Simulation summary

| Formula | Symmetry | Theory | Result | measured |
|---|---|---|---|---|
| zinc-blende AlAs | F-43m | B3LYP | lattice constant a 5.736 Å | a = 5.661 Å (zincblende, 298 K) |
| monoclinic Ga2S3 | #9 | B3LYP | lattice constant a 11.586 Å; lattice constant b 6.623 Å; lattice constant c 7.197 Å; cell angle β 121.26 degrees | a = 11.127, b = 6.412, c = 7.038 Å (monoclinic alpha'-Ga2S3, 300 K, powder XRD, on the paper's own axes) |